Calculated properties

DFT (PBE) gives a two-dimensional structure of Sb$_3$InSe$_2$Te$_4$ a computed E$_{gap}$ of 0.5 eV.
DFT (PBEsol) gives RuPt2NiGe4 in Pm (-1.5% uniaxial strain along [010]) a N(E) within ~0.2 eV of E$_F$ of 0.433 states/eV per atom, a total energy per atom referenced to zero strain of 0.709 meV/atom and a stress along the uniaxial loading direction (positive for tension) of -0.796 GPa.
PET-MAD-S 1.6+D3(BJ) (machine-learned potential) predicts that PtS$_2$ in P$\bar{3}$m1 (+2% (0001) biaxial strain, out-of-plane dimension fixed) (remark: doubtful: it relaxed to a cell whose proportions differ from the given one's by over 8%; without LO-TO splitting) has a highest Γ-point phonon frequency of 337 cm-1. When PtS2 (P-3m1) is measured, the highest zone-centre phonon is 343 cm⁻¹ (film, Raman).
MACE-MPA-0 (machine-learned potential) predicts that KNbO3 in Amm2 (started as Pm) has a volume of 14 Å^3/atom. In the lab, KNbO3 (Amm2) shows a volume of 12.94 Å³/atom (diffraction).
r2SCAN meta-GGA gives WTi$_2$Ge$_6$ in C222 (+3% (001) biaxial strain, out-of-plane dimension fixed) a ⟨d$_{NN}$⟩ of 2.653 Å, a shortest W–neighbor distance in the first coordination shell of 2.669 Å and a first-shell W bond distance (max.) of 2.925 Å.
DFT (PBEsol) predicts that Sr3AsCl3 in Pm-3m has a directionally averaged hole effective mass (harmonic mean) of 0.359 m₀, a Hill-averaged shear modulus G$_H$ of 22.36 GPa, a Young's modulus (Voigt–Reuss–Hill average) of 55.34 GPa, an elastic modulus C$_{11}$ of 86.22 GPa and an elastic modulus C$_{12}$ of 9.59 GPa.
DFT (PBEsol) gives ordered Ga$_{1.5}$Al$_{0.5}$O$_3$ in R3 a formation energy per atom of -2.2 eV atom⁻¹.
PBE+D3(BJ) predicts that SbSBr in Pnma ((100) in-plane biaxial strain of +2.4%) has a first-shell Sb bond distance (max.) of 2.959 Å and an out-of-plane strain ε$_⊥$ for the (100) orientation of -2.028 %.
r2SCAN meta-GGA gives Th in Fm$\bar{3}$m (starting from cubic close packing) a computed E$_{gap}$ of 0.0 eV. In experiments on Th (Fm-3m), the band gap is 0 eV (a metal, no gap).
r2SCAN meta-GGA gives Rh$_3$Si$_2$ in P$\bar{3}$m1 (+2% (0001) biaxial strain, out-of-plane dimension fixed) a ⟨d$_{NN}$⟩ of 2.440 Å, a shortest Si–neighbor distance in the first coordination shell of 2.413 Å and a first-shell Si bond distance (max.) of 2.641 Å.
DFT (PBEsol) predicts that MnScSr$_2$O$_5$F in Pmmm (lattice fixed to that of Sr$_2$GaMnO$_5$F) has a net magnetic moment μ of 0.3 μ_B/atom.
DFT (PBEsol) predicts that hexagonal FeYO$_3$ in P6$_3$/mmc ((0001) in-plane biaxial strain of +1.5%) (remark: not the ground state) has a volume of 12 Å^3/atom. In experiments on unstrained FeYO3 (Pnma), the volume is 11.19 Å³/atom (diffraction).
DFT (PBE) predicts that GaIn$_5$As$_6$ in Pm (+1.5% (010) biaxial strain, out-of-plane dimension fixed) has a computed E$_{gap}$ of 0.0 eV.
PBE+D3(BJ) gives MoTiSe$_2$Te$_2$ in P$\bar{6}$m2 a volume of 22 Å^3/atom.
PET-MAD-S 1.6 (machine-learned potential) gives GaAl$_2$YN$_4$ in Cmmm a volume of 10 Å^3/atom.
GLLB-SC predicts that Ga$_3$PAsSb in Imm2 (uniaxially strained by +2.4% along [001]) has an electron effective mass of 0.05 m₀.
r2SCAN meta-GGA gives ordered W$_{0.5}$Mo$_{0.5}$O$_3$ in Cmm2 (uniaxially strained by -3% along [001]) a total energy per atom referenced to zero strain of 3.238 meV/atom and a stress along the uniaxial loading direction (positive for tension) of -1.998 GPa.
DFT (PBE) gives AuAlSb4O12 in P2/m (under biaxial strain of +1.6% in the (010) plane, other dimensions fixed) a ⟨d$_{NN}$⟩ of 2.044 Å, a shortest O–neighbor distance in the first coordination shell of 1.980 Å and a first-shell O bond distance (max.) of 2.299 Å.
DFT (PBEsol) gives ordered In$_{0.25}$Al$_{0.75}$N in P3m1 a unit cell dimension a of 3.207 Å, a cell parameter along the c axis of 20.92 Å, a crystal density of 4.487 g/cm3 and a ⟨d$_{NN}$⟩ of 1.914 Å.
DFT (PBE) predicts that rhombohedral BaTiO3 in R3m (+2% uniaxial strain along [0001]) has a low-frequency dielectric constant of 26. Experimentally, unstrained BaTiO3 (trigonal perovskite, R3m) has a static permittivity of 500 (173 to 203 K, approximate, below 100 MHz).
rev-vdW-DF2 gives ordered CdS$_{0.5}$Se$_{0.25}$Te$_{0.25}$ in Pmm2 (P = 1.5 GPa) a volume of 24 Å^3/atom.
PET-OMat-S (machine-learned potential) predicts that AlGaInP$_3$ in P3m1 (remark: without LO-TO splitting) has a highest Γ-point phonon frequency of 423 cm-1.
DFT (PBEsol) predicts that Ba2SbTaO6 in P4/mmm has a volume of 15 Å^3/atom.
B3LYP predicts that HgZn4S5 in I-4m2 has a computed E$_{gap}$ of 2.5 eV.